As measured, MoO3 (Pnma) has a volume of 12.69 Å³/atom (diffraction). With r2SCAN+U, we obtain for molybdic oxide (MoO3) (Pmc21) an average volume per atom of 14 Å³/atom.

Calculations on HgInO2 (R-3m) with r2SCAN yield an average volume per atom of 16 Å³/atom.

With r2SCAN, we obtain for Fe3Rh (Pm-3n) an average volume per atom of 13 Å³/atom.

With r2SCAN+rVV10, we obtain for Na4In3AlTe8 (P-42m) an average volume per atom of 30 Å³/atom.

Calculations on Ga2OF4 (P-1) with r2SCAN+rVV10 yield an average volume per atom of 11 Å³/atom.

With r2SCAN+rVV10, we obtain for Ru2HfGe (Fm-3m) an average volume per atom of 15 Å³/atom.

In experiments on Na2O2 (P-62m), the volume is 12.40 Å³/atom (diffraction). Calculations on disodium peroxide (Na2O2) (P63/mmc) with rev-vdW-DF2 yield an average volume per atom of 13 Å³/atom.

Calculations on TaAu3 (I4/mmm) with r2SCAN+rVV10 yield an average volume per atom of 17 Å³/atom.

With r2SCAN+U, we obtain for Cu2MoO4 (R-3) an average volume per atom of 15 Å³/atom.

With r2SCAN, we obtain for Ti3Ru5B2 (P4/mbm) an average volume per atom of 13 Å³/atom.

Calculations on CdZn2O3 (Cmc21) with HSE06+D3 yield an average volume per atom of 13 Å³/atom.

With r2SCAN+rVV10, we obtain for Ba3CaCe4As8 (R-3m) an average volume per atom of 30 Å³/atom.